First-principles data

Within r2SCAN meta-GGA, GdURu6C2 (Fm-3m) is found to have a net magnetization of 0.78 μ_B/atom.
Rb$_2$HgSe$_2$ (Ibam, No. 72) was studied in HSE06 hybrid DFT, where its calculated energy band gap equals 2.23 eV.
Within LAK, KBaP (P6$_3$/mmc, No. 194) is found to have a formation energy of -0.85 eV/atom.
Ti$_2$SBr$_2$ (C2/m, No. 12) was studied in r2SCAN meta-GGA, where its calculated density equals 4.31 g cm⁻³, its signed distance to the hull of all other phases (positive above) equals 37 meV/atom and its crystal binding energy relative to isolated atoms equals 4.45 eV/atom.
Within r2SCAN+U+rVV10, KMnF$_4$ (P$\bar{1}$, No. 2) is found to have an average volume per atom of 13.4 A^3/atom. Experimentally, KMnF4 (P21/c) has a volume of 14.15 Å³/atom (293 K, diffraction).
Within DD-r2SCANH with spin-orbit coupling, NaCuO (I4/mmm, No. 139) is found to have a calculated energy band gap of 3.33 eV.
Within HSE06 hybrid DFT, alpha-BiBr (C2/m, No. 12) is found to have a calculated energy band gap of 1.07 eV. Experimentally, it has a band gap of 0.26 eV (4.2 K, scanning tunnelling spectroscopy away from step edges).
Within r2SCAN+rVV10, Cs$_2$WS$_4$ (Pm, No. 6) is found to have a signed distance to the hull of all other phases (positive above) of 35 meV/atom.